Relaxed structures from a DFT study of Li on Dy's site in Dy2O3 (Ia-3)

They can include metastable forms and reference structures, such as a clean host or a free molecule. Learned potentials proposed many of the starting structures, and made any amorphous part.

A periodic cell (Dy31LiO48, charge -2), relaxed in r2SCAN:
80
Lattice="0 0 -10.5989 0 10.5989 0 10.5989 0 0" pbc="T T T"
Li 0.016 0.04 -10.554
Dy 7.965 7.623 -10.589
Dy 2.599 8.323 -10.594
O 6.791 3.923 -9.561
O 1.491 6.659 -9.566
O 3.807 1.377 -9.55
O 9.019 9.164 -9.477
O 9.484 1.568 -9.169
O 1.049 3.808 -9.225
O 6.341 6.79 -9.227
O 4.287 9.112 -9.221
O 6.656 1.034 -9.108
O 3.935 4.264 -9.093
O 9.219 6.31 -9.117
O 1.424 9.491 -9.041
Dy 5.302 2.643 -8.303
Dy 10.587 8.004 -8.332
Dy 8.323 0.009 -8.002
Dy 2.295 5.304 -7.959
Dy 7.608 5.288 -7.965
Dy 2.974 10.586 -7.973
Dy 10.587 2.632 -7.625
Dy 5.309 7.961 -7.612
O 1.377 1.05 -6.793
O 9.223 4.255 -6.795
O 3.931 6.344 -6.803
O 6.673 9.558 -6.795
O 4.262 1.508 -6.665
O 6.344 3.8 -6.67
O 1.038 6.794 -6.681
O 9.565 9.107 -6.659
O 9.112 1.38 -6.313
O 1.508 3.936 -6.337
O 6.798 6.666 -6.348
O 3.805 9.224 -6.348
Dy 10.597 0 -5.302
Dy 2.641 2.297 -5.296
Dy 7.96 2.988 -5.292
Dy 5.298 5.299 -5.302
Dy 10.597 5.299 -5.304
Dy 2.635 7.609 -5.314
Dy 7.954 8.301 -5.308
Dy 5.297 10.597 -5.302
O 6.788 1.374 -4.259
O 3.798 3.931 -4.257
O 9.086 6.659 -4.27
O 1.484 9.221 -4.298
O 1.032 1.49 -3.942
O 9.557 3.805 -3.926
O 4.252 6.799 -3.935
O 6.332 9.088 -3.941
O 3.92 1.038 -3.809
O 6.665 4.252 -3.802
O 1.373 6.34 -3.814
O 9.218 9.548 -3.81
Dy 5.286 2.635 -2.992
Dy 0.013 7.964 -2.984
Dy 7.62 0.013 -2.634
Dy 2.989 5.309 -2.641
Dy 8.3 5.294 -2.645
Dy 2.27 10.586 -2.598
Dy 0.01 2.597 -2.273
Dy 5.294 7.956 -2.3
O 9.161 1.123 -1.576
O 1.379 4.289 -1.487
O 6.66 6.333 -1.512
O 1.136 9.005 -1.451
O 3.945 9.567 -1.494
O 6.308 1.487 -1.379
O 4.254 3.807 -1.377
O 9.546 6.791 -1.382
O 1.563 1.424 -1.111
O 6.791 9.221 -1.054
O 9.105 3.943 -1.035
O 3.806 6.674 -1.043
Dy 5.299 -0.001 -0.002
Dy 8.001 2.273 -0.01
Dy 2.63 2.974 -0.015
Dy 5.299 5.298 -0.003
Dy 10.598 5.301 -0.003

A periodic cell (Dy31LiO48), relaxed in r2SCAN with forces of up to 0.32 eV/Å left:
80
Lattice="0 0 -10.5989 0 10.5989 0 10.5989 0 0" pbc="T T T"
Dy 0.01 5.28 -10.59
Dy 7.921 7.617 -10.585
Dy 2.821 8.168 -10.586
O 1.114 9.549 -9.893
O 3.829 1.388 -9.556
O 6.814 3.916 -9.556
O 1.517 6.69 -9.529
O 8.912 9.133 -9.419
O 9.486 1.543 -9.185
O 1.057 3.816 -9.21
O 6.308 6.783 -9.223
O 4.205 9.102 -9.178
O 6.648 1.027 -9.112
O 3.954 4.282 -9.09
O 9.229 6.327 -9.084
Dy 10.514 7.963 -8.408
Dy 5.329 2.667 -8.312
Dy 8.3 0.013 -7.974
Dy 3.076 0.086 -7.928
Dy 2.309 5.307 -7.935
Dy 7.609 5.28 -7.946
Dy 10.582 2.619 -7.634
Dy 5.311 7.938 -7.581
O 1.377 0.956 -6.859
O 9.228 4.243 -6.8
O 3.924 6.361 -6.771
O 6.668 9.553 -6.777
O 4.253 1.471 -6.696
O 6.349 3.789 -6.665
O 1.035 6.826 -6.686
O 9.614 9.098 -6.675
O 9.148 1.361 -6.279
O 1.503 3.913 -6.336
O 6.811 6.663 -6.336
O 3.777 9.248 -6.329
Dy 2.644 2.305 -5.299
Dy 7.974 2.981 -5.286
Dy 0.009 5.293 -5.324
Dy 5.303 5.29 -5.3
Dy 2.627 7.622 -5.276
Dy 7.971 8.302 -5.326
Dy 0.01 10.581 -5.275
Dy 5.323 10.58 -5.276
O 6.796 1.364 -4.252
O 3.809 3.902 -4.275
O 9.134 6.693 -4.228
O 1.06 1.499 -3.969
O 1.49 9.201 -4.049
O 9.566 3.822 -3.932
O 4.244 6.784 -3.944
O 6.357 9.084 -3.95
O 3.925 1.036 -3.795
O 6.679 4.25 -3.796
O 1.354 6.342 -3.8
O 9.23 9.524 -3.802
Dy 5.308 2.641 -2.99
Dy 10.525 7.894 -2.982
Dy 2.992 5.271 -2.67
Dy 7.64 0.011 -2.631
Dy 2.353 0.081 -2.582
Dy 8.304 5.275 -2.636
Dy 0.022 2.627 -2.294
Dy 5.333 7.928 -2.348
O 9.194 1.12 -1.562
O 1.379 4.323 -1.475
O 6.678 6.328 -1.518
O 3.926 9.493 -1.495
O 6.313 1.47 -1.374
O 4.263 3.793 -1.387
O 9.562 6.803 -1.346
O 1.608 1.507 -1.17
O 3.85 6.617 -1.09
O 6.782 9.216 -1.065
O 9.115 3.946 -1.028
O 1.02 9.221 -0.81
Dy 5.323 0.008 -0.012
Li 10.373 0.277 -0.03
Dy 7.997 2.278 -0.01
Dy 2.644 3.001 -0.011
Dy 5.334 5.256 -0.02

A periodic cell (Dy31LiO48, charge +2), relaxed in r2SCAN with forces of up to 0.51 eV/Å left:
80
Lattice="0 0 -10.5989 0 10.5989 0 10.5989 0 0" pbc="T T T"
Dy 0.011 5.278 -10.579
Dy 7.968 7.641 -10.569
Dy 8.011 2.304 -10.519
Dy 2.681 3.016 -10.525
Dy 2.799 8.232 -10.429
Li 10.472 10.506 -9.832
O 3.774 1.344 -9.611
O 6.829 3.888 -9.562
O 1.51 6.632 -9.576
O 9.052 9.183 -9.448
O 9.506 1.493 -9.161
O 1.057 3.794 -9.225
O 6.349 6.768 -9.232
O 4.336 9.083 -9.21
O 1.422 9.464 -9.165
O 6.646 1.022 -9.11
O 3.92 4.224 -9.135
O 9.239 6.302 -9.137
Dy 5.309 2.628 -8.295
Dy 10.598 7.956 -8.32
Dy 7.626 5.28 -7.963
Dy 2.966 10.576 -7.967
Dy 2.315 5.294 -7.944
Dy 8.288 10.586 -7.943
Dy 0 2.605 -7.626
Dy 5.335 7.915 -7.584
O 1.386 1.008 -6.794
O 9.234 4.221 -6.825
O 3.938 6.328 -6.79
O 6.676 9.528 -6.78
O 4.26 1.474 -6.702
O 6.343 3.781 -6.689
O 1.067 6.799 -6.681
O 9.593 9.091 -6.638
O 1.516 3.921 -6.353
O 9.14 1.345 -6.287
O 6.823 6.646 -6.34
O 3.786 9.216 -6.336
Dy 2.685 2.331 -5.351
Dy 0.009 5.286 -5.386
Dy 7.951 2.972 -5.335
Dy 5.315 5.277 -5.308
Dy 2.67 7.584 -5.295
Dy 7.945 8.287 -5.334
Dy 0.003 10.592 -5.304
Dy 5.317 10.59 -5.346
O 6.815 1.339 -4.263
O 9.121 6.669 -4.266
O 3.848 3.894 -4.245
O 1.515 9.18 -4.071
O 9.547 3.839 -3.981
O 1.107 1.524 -3.941
O 4.261 6.768 -3.923
O 6.338 9.098 -3.919
O 3.966 1.033 -3.803
O 6.697 4.239 -3.808
O 1.366 6.281 -3.814
O 9.232 9.519 -3.796
Dy 10.515 7.828 -3.105
Dy 5.368 2.644 -2.986
Dy 2.395 0.062 -2.77
Dy 3.027 5.265 -2.658
Dy 8.265 5.292 -2.658
Dy 7.582 10.506 -2.706
Dy 0.038 2.812 -2.448
Dy 5.275 7.918 -2.299
O 9.505 0.969 -1.581
O 1.421 4.185 -1.501
O 6.686 6.343 -1.512
O 6.507 1.464 -1.388
O 4.276 3.741 -1.362
O 9.638 6.853 -1.368
O 3.751 9.505 -1.444
O 0.13 0.251 -1.179
O 1.266 1.229 -1.076
O 9.122 3.888 -1.113
O 6.745 9.208 -1.069
O 3.833 6.629 -1.028
Dy 5.337 0.017 -0.005
Dy 5.35 5.268 -0.02

A periodic cell (Dy31LiO48, charge -1, atomic moments summing to 0.8 μB), relaxed in r2SCAN with forces of up to 0.13 eV/Å left:
80
Lattice="0 0 -10.5989 0 10.5989 0 10.5989 0 0" pbc="T T T"
Dy 5.301 0 -10.593
Li 0.152 0.09 -10.589
Dy 7.948 7.609 -10.597
Dy 2.619 8.312 -10.591
O 3.806 1.377 -9.554
O 6.794 3.92 -9.56
O 1.494 6.661 -9.563
O 8.995 9.148 -9.444
O 9.489 1.551 -9.172
O 1.045 3.809 -9.223
O 6.335 6.785 -9.228
O 4.281 9.115 -9.221
O 6.656 1.038 -9.101
O 3.93 4.257 -9.097
O 9.219 6.324 -9.113
O 1.409 9.505 -9.073
Dy 5.299 2.645 -8.297
Dy 0.002 8.002 -8.322
Dy 8.307 0.017 -7.971
Dy 2.301 5.304 -7.956
Dy 7.606 5.288 -7.959
Dy 2.972 10.592 -7.97
Dy 10.591 2.635 -7.622
Dy 5.307 7.959 -7.608
O 1.375 1.047 -6.79
O 9.224 4.252 -6.797
O 3.929 6.346 -6.801
O 6.671 9.559 -6.786
O 4.255 1.504 -6.667
O 6.343 3.8 -6.669
O 1.037 6.799 -6.681
O 9.564 9.107 -6.655
O 3.798 9.227 -6.351
O 9.114 1.38 -6.311
O 1.502 3.934 -6.341
O 6.797 6.668 -6.348
Dy 0.001 0.005 -5.293
Dy 2.644 2.301 -5.296
Dy 7.955 2.991 -5.29
Dy 5.298 5.301 -5.301
Dy 10.594 5.302 -5.306
Dy 2.639 7.609 -5.312
Dy 7.949 8.296 -5.302
Dy 5.291 10.597 -5.301
O 6.787 1.371 -4.259
O 3.798 3.931 -4.255
O 9.091 6.665 -4.264
O 1.486 9.223 -4.277
O 1.035 1.496 -3.937
O 9.557 3.81 -3.927
O 4.25 6.8 -3.933
O 6.334 9.094 -3.934
O 3.919 1.04 -3.804
O 6.665 4.253 -3.802
O 1.37 6.342 -3.813
O 9.221 9.55 -3.806
Dy 5.288 2.64 -2.992
Dy 0.004 7.956 -2.981
Dy 8.296 5.296 -2.65
Dy 7.615 0.005 -2.641
Dy 2.988 5.311 -2.644
Dy 2.28 10.598 -2.602
Dy 0.011 2.62 -2.285
Dy 5.294 7.951 -2.304
O 9.165 1.133 -1.578
O 1.376 4.283 -1.486
O 6.661 6.333 -1.508
O 3.943 9.566 -1.494
O 6.322 1.486 -1.377
O 4.247 3.8 -1.376
O 9.547 6.789 -1.378
O 1.142 9.011 -1.442
O 1.537 1.411 -1.093
O 6.79 9.22 -1.051
O 9.104 3.942 -1.036
O 3.809 6.671 -1.043
Dy 7.993 2.279 -0.002
Dy 2.628 2.974 -0.009
Dy 0.003 5.304 0.001
Dy 5.295 5.292 -0.004

A periodic cell (Dy31LiO48, charge +1, atomic moments summing to 0.9 μB), relaxed in r2SCAN with forces of up to 0.36 eV/Å left:
80
Lattice="0 0 -10.5989 0 10.5989 0 10.5989 0 0" pbc="T T T"
Dy 5.302 0.011 -10.596
Dy 2.636 2.984 -10.592
O 0.762 9.505 -10.429
O 3.813 1.376 -9.525
O 6.809 3.913 -9.543
O 1.496 6.751 -9.483
O 9.084 9.144 -9.44
O 9.516 1.549 -9.206
O 1.063 3.84 -9.208
O 6.32 6.804 -9.225
O 4.102 9.096 -9.16
O 6.659 1.013 -9.101
O 3.953 4.273 -9.085
O 9.22 6.313 -9.064
Dy 5.334 2.666 -8.302
Dy 10.501 7.848 -8.295
Dy 8.34 0.031 -7.97
Dy 2.33 5.298 -7.917
Dy 7.594 5.274 -7.925
Dy 3.12 0.1 -7.847
Dy 10.594 2.634 -7.633
Dy 5.306 7.937 -7.575
O 1.374 0.942 -6.87
O 9.231 4.248 -6.791
O 3.929 6.359 -6.754
O 6.685 9.558 -6.793
O 4.276 1.48 -6.665
O 6.351 3.786 -6.653
O 9.601 9.094 -6.664
O 1.043 6.806 -6.65
O 9.145 1.362 -6.309
O 1.513 3.905 -6.34
O 6.798 6.67 -6.333
O 3.811 9.243 -6.293
Dy 2.66 2.317 -5.287
Dy 7.975 2.977 -5.278
Dy 0.016 5.271 -5.3
Dy 5.311 5.29 -5.283
Dy 7.961 8.301 -5.314
Dy 0.008 10.585 -5.267
Dy 5.355 10.582 -5.253
Dy 2.649 7.615 -5.25
O 3.813 3.904 -4.256
O 6.817 1.36 -4.229
O 9.128 6.681 -4.24
O 1.495 9.208 -4.086
O 1.068 1.508 -3.962
O 9.565 3.815 -3.923
O 4.256 6.777 -3.911
O 6.367 9.085 -3.922
O 3.937 1.042 -3.785
O 6.686 4.251 -3.787
O 1.37 6.331 -3.789
O 9.231 9.532 -3.802
Dy 5.324 2.641 -2.978
Dy 10.537 7.895 -3.017
Dy 3 5.263 -2.656
Dy 7.655 0.01 -2.605
Dy 2.342 0.089 -2.612
Dy 8.303 5.281 -2.64
Dy 0.014 2.644 -2.301
Dy 5.332 7.935 -2.329
O 9.197 1.149 -1.549
O 1.381 4.298 -1.467
O 6.691 6.341 -1.497
O 3.892 9.496 -1.471
O 6.305 1.46 -1.354
O 4.26 3.784 -1.37
O 9.575 6.827 -1.341
O 1.532 1.43 -1.098
O 1.014 9.05 -1.145
O 9.117 3.965 -1.016
O 3.847 6.618 -1.049
O 6.779 9.217 -1.02
Li 10.432 0.614 -0.121
Dy 7.983 2.286 -0.006
Dy 5.341 5.246 -0.006
Dy 0.01 5.282 0.001
Dy 7.936 7.611 0.001
Dy 2.804 8.138 -0.005

A periodic cell (Dy31LiO48, charge +3, atomic moments summing to 0.9 μB), relaxed in r2SCAN with forces of up to 0.24 eV/Å left:
80
Lattice="0 0 -10.5989 0 10.5989 0 10.5989 0 0" pbc="T T T"
Dy 0.011 5.283 -10.587
Dy 7.999 2.31 -10.538
Dy 2.679 3.007 -10.531
Dy 2.817 8.225 -10.429
Li 10.535 10.516 -9.836
O 3.777 1.34 -9.613
O 6.83 3.891 -9.566
O 1.514 6.624 -9.571
O 9.058 9.219 -9.445
O 9.522 1.451 -9.179
O 1.039 3.786 -9.229
O 6.348 6.764 -9.239
O 4.347 9.09 -9.212
O 1.43 9.455 -9.169
O 6.657 1.026 -9.107
O 3.911 4.215 -9.14
O 9.236 6.373 -9.123
Dy 5.306 2.633 -8.295
Dy 0.06 7.945 -8.297
Dy 7.613 5.285 -7.958
Dy 2.976 10.576 -7.965
Dy 8.257 0.03 -7.885
Dy 2.329 5.287 -7.95
Dy 0.011 2.611 -7.616
Dy 5.325 7.912 -7.585
O 1.387 1.009 -6.795
O 9.236 4.229 -6.837
O 3.931 6.325 -6.788
O 6.676 9.528 -6.775
O 4.262 1.474 -6.702
O 6.344 3.788 -6.694
O 1.067 6.802 -6.682
O 9.581 9.088 -6.671
O 1.506 3.914 -6.365
O 9.143 1.354 -6.293
O 6.815 6.648 -6.342
O 3.788 9.214 -6.334
Dy 0.002 5.284 -5.37
Dy 0.017 -0.001 -5.298
Dy 2.69 2.322 -5.343
Dy 7.943 2.981 -5.333
Dy 5.31 5.277 -5.306
Dy 2.678 7.588 -5.284
Dy 7.932 8.277 -5.323
Dy 5.307 10.592 -5.337
O 6.816 1.344 -4.269
O 3.841 3.896 -4.252
O 9.123 6.669 -4.268
O 1.511 9.181 -4.066
O 9.548 3.836 -3.984
O 1.102 1.515 -3.939
O 4.26 6.769 -3.919
O 6.342 9.098 -3.914
O 3.966 1.034 -3.8
O 6.694 4.241 -3.81
O 1.364 6.286 -3.817
O 9.236 9.522 -3.815
Dy 10.512 7.83 -3.104
Dy 5.362 2.644 -2.987
Dy 2.399 0.062 -2.761
Dy 3.019 5.259 -2.661
Dy 8.266 5.289 -2.668
Dy 7.589 10.515 -2.716
Dy 0.035 2.802 -2.445
Dy 5.272 7.918 -2.304
O 9.502 0.955 -1.565
O 1.41 4.184 -1.491
O 6.688 6.343 -1.509
O 6.515 1.468 -1.394
O 4.267 3.735 -1.364
O 9.632 6.857 -1.36
O 3.76 9.503 -1.441
O 0.125 0.229 -1.185
O 1.245 1.2 -1.058
O 9.123 3.89 -1.11
O 6.769 9.214 -1.061
O 3.831 6.626 -1.035
Dy 5.332 0.022 -0.008
Dy 5.334 5.259 -0.024
Dy 7.929 7.61 -0.011

A periodic cell (Dy31LiO48, charge -2), relaxed in r2SCAN with forces of up to 0.11 eV/Å left:
80
Lattice="0 0 -10.5989 0 10.5989 0 10.5989 0 0" pbc="T T T"
Dy 7.947 2.294 -10.598
Dy 5.304 5.309 -10.584
Dy 7.95 7.606 -10.592
Dy 0.045 10.596 -10.565
Dy 2.673 8.321 -10.548
Dy 5.269 10.587 -10.541
O 3.917 1.473 -9.702
O 6.806 3.922 -9.564
O 1.51 6.657 -9.557
O 9.103 9.226 -9.554
O 4.367 8.973 -9.321
O 9.567 1.498 -9.222
O 1.05 3.8 -9.228
O 6.381 6.772 -9.217
O 6.705 1.032 -9.095
O 3.929 4.283 -9.098
O 9.249 6.34 -9.109
O 1.357 9.521 -9.117
Dy 5.268 2.599 -8.303
Dy 0.029 7.964 -8.293
Dy 2.31 5.298 -7.949
Dy 7.611 5.299 -7.948
Li 2.651 10.512 -7.904
Dy 8.309 10.597 -7.947
Dy 0.037 2.624 -7.6
Dy 5.264 8.001 -7.599
O 1.361 1.06 -6.769
O 9.252 4.255 -6.792
O 3.927 6.323 -6.798
O 6.699 9.565 -6.801
O 6.385 3.833 -6.682
O 1.049 6.794 -6.667
O 9.564 9.095 -6.671
O 4.388 1.648 -6.56
O 9.106 1.369 -6.341
O 1.513 3.935 -6.339
O 6.804 6.677 -6.334
O 3.879 9.155 -6.234
Dy 5.265 0.013 -5.358
Dy 0.042 0 -5.324
Dy 2.675 2.273 -5.348
Dy 7.949 2.99 -5.309
Dy 0.014 5.297 -5.299
Dy 5.303 5.287 -5.316
Dy 2.679 7.615 -5.303
Dy 7.944 8.302 -5.298
O 3.806 3.929 -4.252
O 9.105 6.669 -4.255
O 6.817 1.381 -4.244
O 1.498 9.216 -4.244
O 1.039 1.484 -3.915
O 9.557 3.803 -3.926
O 4.272 6.784 -3.92
O 6.359 9.103 -3.922
O 3.924 1.036 -3.788
O 6.679 4.256 -3.804
O 1.369 6.34 -3.789
O 9.235 9.551 -3.803
Dy 5.302 2.634 -2.999
Dy 0.006 7.957 -2.99
Dy 3.004 5.3 -2.651
Dy 2.306 -0.001 -2.646
Dy 7.607 -0.001 -2.649
Dy 8.297 5.297 -2.65
Dy 0.007 2.638 -2.306
Dy 5.303 7.964 -2.3
O 9.238 1.041 -1.491
O 1.369 4.259 -1.514
O 6.68 6.341 -1.497
O 3.924 9.559 -1.507
O 6.365 1.497 -1.38
O 4.274 3.821 -1.384
O 9.559 6.79 -1.373
O 1.04 9.111 -1.378
O 6.819 9.214 -1.058
O 1.497 1.381 -1.048
O 9.105 3.925 -1.045
O 3.807 6.67 -1.047
Dy 2.683 2.988 0.001
Dy 0.013 5.295 0.001

A periodic cell (Dy31LiO48), relaxed in r2SCAN with forces of up to 0.12 eV/Å left:
80
Lattice="0 0 -10.5989 0 10.5989 0 10.5989 0 0" pbc="T T T"
Dy 10.586 0.095 -10.596
Dy 5.316 5.299 -10.583
Dy 7.949 7.625 -10.585
Dy 5.27 0.001 -10.544
O 3.893 1.457 -9.696
O 6.781 3.929 -9.56
O 9.165 9.236 -9.554
O 1.491 6.792 -9.509
O 9.504 1.547 -9.251
O 4.244 9.051 -9.263
O 1.029 3.837 -9.244
O 6.355 6.796 -9.22
O 6.688 1.033 -9.09
O 3.907 4.287 -9.108
O 9.242 6.359 -9.069
O 1.163 10.115 -8.534
Dy 5.241 2.597 -8.303
Dy 10.566 7.941 -8.223
Dy 8.305 -0.001 -7.948
Dy 2.298 5.301 -7.949
Dy 7.585 5.299 -7.95
Li 3.138 10.583 -7.903
Dy 10.566 2.659 -7.674
Dy 5.242 7.998 -7.597
O 1.167 0.479 -7.357
O 9.242 4.241 -6.828
O 3.908 6.313 -6.788
O 6.685 9.563 -6.807
O 6.353 3.802 -6.677
O 1.029 6.764 -6.652
O 4.234 1.541 -6.64
O 9.503 9.05 -6.645
O 1.492 3.808 -6.391
O 9.166 1.363 -6.342
O 6.783 6.669 -6.339
O 3.878 9.155 -6.222
Dy 5.269 10.597 -5.353
Dy 2.763 2.349 -5.267
Dy 7.949 2.974 -5.314
Dy 0.006 5.276 -5.29
Dy 5.317 5.3 -5.314
Dy 2.677 7.609 -5.293
Dy 7.914 8.269 -5.288
Dy 10.585 10.503 -5.298
O 6.817 1.376 -4.254
O 3.808 3.921 -4.254
O 9.128 6.665 -4.246
O 1.49 9.204 -4.2
O 1.059 1.479 -4.055
O 9.55 3.797 -3.94
O 4.269 6.775 -3.916
O 6.359 9.117 -3.921
O 3.941 1.062 -3.771
O 6.684 4.255 -3.808
O 1.366 6.326 -3.783
O 9.251 9.546 -3.806
Dy 5.338 2.642 -2.97
Dy 0.011 7.938 -2.953
Dy 2.326 0.002 -2.648
Dy 7.608 0.001 -2.65
Dy 3.01 5.301 -2.649
Dy 8.292 5.299 -2.649
Dy 0.01 2.661 -2.344
Dy 5.338 7.958 -2.328
O 9.252 1.051 -1.491
O 1.364 4.276 -1.519
O 6.684 6.344 -1.491
O 3.94 9.537 -1.528
O 6.362 1.483 -1.38
O 4.269 3.828 -1.385
O 9.549 6.801 -1.358
O 1.06 9.12 -1.242
O 1.488 1.397 -1.096
O 9.128 3.933 -1.051
O 6.819 9.222 -1.05
O 3.808 6.68 -1.045
Dy 7.914 2.328 -0.01
Dy 2.678 2.993 -0.008
Dy 0.005 5.324 -0.008
Dy 2.764 8.253 -0.03

A periodic cell (Dy31LiO48, charge +2), relaxed in r2SCAN with forces of up to 0.47 eV/Å left:
80
Lattice="0 0 -10.5989 0 10.5989 0 10.5989 0 0" pbc="T T T"
Dy 0.022 0.007 -10.578
Dy 5.268 0.003 -10.581
Dy 7.936 7.617 -10.587
Dy 2.623 8.311 -10.572
O 3.83 1.427 -9.656
O 6.732 3.908 -9.553
O 1.476 6.681 -9.54
O 9.084 9.238 -9.53
O 4.256 9.087 -9.283
O 9.541 1.515 -9.222
O 1.015 3.852 -9.248
O 6.315 6.82 -9.213
O 6.681 1.04 -9.092
O 3.899 4.277 -9.095
O 9.194 6.337 -9.093
O 1.333 9.581 -9.112
Li 2.984 10.498 -8.733
Dy 5.266 2.629 -8.396
Dy 0.007 7.978 -8.288
Dy 8.303 0.011 -7.95
Dy 2.296 5.322 -7.971
Dy 7.538 5.32 -7.98
Dy 10.447 2.828 -7.693
Dy 5.281 8.017 -7.699
O 3.072 0.186 -6.763
O 9.151 4.294 -6.815
O 3.886 6.503 -6.805
O 6.642 9.579 -6.757
O 6.214 3.722 -6.656
O 1.01 6.745 -6.657
O 4.084 1.324 -6.64
O 9.543 9.109 -6.628
O 9.259 1.405 -6.359
O 1.454 3.766 -6.405
O 6.758 6.666 -6.363
O 3.662 9.539 -6.268
Dy 7.923 3.01 -5.296
Dy 10.561 5.293 -5.279
Dy 5.27 5.352 -5.32
Dy 2.549 7.598 -5.271
Dy 7.925 8.232 -5.314
Dy 10.467 10.52 -5.158
Dy 5.454 0.01 -5.149
Dy 2.671 2.396 -5.14
O 9.098 6.653 -4.257
O 1.455 9.239 -4.264
O 6.859 1.377 -4.233
O 3.772 3.964 -4.24
O 1.042 1.505 -4.009
O 9.522 3.796 -3.941
O 4.21 6.84 -3.947
O 6.35 9.088 -3.914
O 3.972 1.101 -3.784
O 6.651 4.281 -3.84
O 1.358 6.351 -3.833
O 9.2 9.533 -3.775
Dy 10.586 7.926 -2.953
Dy 5.327 2.699 -2.931
Dy 2.973 5.338 -2.614
Dy 8.259 5.302 -2.635
Dy 2.316 10.596 -2.632
Dy 7.616 10.594 -2.558
Dy 10.574 2.666 -2.309
Dy 5.275 7.949 -2.282
O 9.225 1.054 -1.496
O 1.342 4.281 -1.531
O 6.648 6.338 -1.482
O 3.913 9.563 -1.518
O 6.356 1.506 -1.374
O 4.236 3.838 -1.376
O 9.522 6.809 -1.373
O 1.033 9.122 -1.392
O 1.479 1.388 -1.092
O 9.088 3.932 -1.048
O 3.777 6.69 -1.039
O 6.785 9.219 -1.04
Dy 7.941 2.312 -0.006
Dy 2.629 2.993 -0.014
Dy 5.257 5.328 -0.002
Dy 10.581 5.331 -0.017

A periodic cell (Dy31LiO48, charge +2, atomic moments summing to 1.7 μB), relaxed in r2SCAN with forces of up to 0.69 eV/Å left:
80
Lattice="0 0 -10.5989 0 10.5989 0 10.5989 0 0" pbc="T T T"
Dy 5.267 0.026 -10.579
Dy 2.618 8.303 -10.593
O 3.831 1.427 -9.625
O 6.778 3.95 -9.576
O 1.476 6.686 -9.539
O 9.109 9.241 -9.543
O 1.019 3.844 -9.255
O 9.54 1.513 -9.234
O 6.313 6.846 -9.225
O 4.221 9.089 -9.243
O 6.686 1.049 -9.104
O 3.904 4.292 -9.11
O 9.202 6.352 -9.108
O 1.339 9.597 -9.106
Li 3.003 10.557 -8.583
Dy 5.274 2.65 -8.365
Dy 10.59 7.943 -8.278
Dy 8.299 0.014 -7.957
Dy 2.295 5.305 -7.975
Dy 7.553 5.331 -7.978
Dy 10.453 2.821 -7.697
Dy 5.287 7.972 -7.674
O 9.173 4.296 -6.828
O 3.884 6.462 -6.793
O 6.608 9.578 -6.795
O 6.317 3.812 -6.686
O 1.004 6.733 -6.657
O 9.525 9.098 -6.648
O 4.371 1.721 -6.531
O 2.761 10.531 -6.54
O 9.272 1.388 -6.367
O 1.447 3.769 -6.41
O 6.752 6.69 -6.365
O 3.573 9.429 -6.265
Dy 5.378 0.107 -5.26
Dy 7.929 3.001 -5.31
Dy 5.288 5.331 -5.315
Dy 10.555 5.28 -5.28
Dy 7.896 8.266 -5.306
Dy 2.722 2.381 -5.197
Dy 2.544 7.527 -5.24
Dy 10.519 10.495 -5.185
O 6.834 1.379 -4.261
O 9.084 6.661 -4.266
O 3.782 3.958 -4.236
O 1.467 9.187 -4.237
O 1.047 1.472 -4.021
O 9.519 3.79 -3.949
O 4.219 6.814 -3.934
O 6.315 9.136 -3.937
O 3.962 1.077 -3.763
O 6.657 4.264 -3.838
O 1.337 6.316 -3.806
O 9.21 9.548 -3.792
Dy 10.57 7.923 -2.959
Dy 5.317 2.687 -2.944
Dy 2.981 5.32 -2.61
Dy 8.258 5.3 -2.646
Dy 2.316 10.593 -2.643
Dy 7.589 10.594 -2.607
Dy 10.592 2.658 -2.335
Dy 5.275 7.966 -2.302
O 9.226 1.045 -1.507
O 1.352 4.265 -1.523
O 6.651 6.354 -1.498
O 3.908 9.56 -1.49
O 6.353 1.502 -1.379
O 4.246 3.831 -1.373
O 9.522 6.798 -1.377
O 1.019 9.114 -1.377
O 1.483 1.384 -1.093
O 9.102 3.925 -1.067
O 3.782 6.693 -1.04
O 6.781 9.231 -1.042
Dy 0.007 0.027 -0.013
Dy 7.938 2.324 -0.011
Dy 2.637 2.99 -0.012
Dy 5.271 5.324 -0.009
Dy 10.586 5.321 -0.027
Dy 7.941 7.624 -0.012
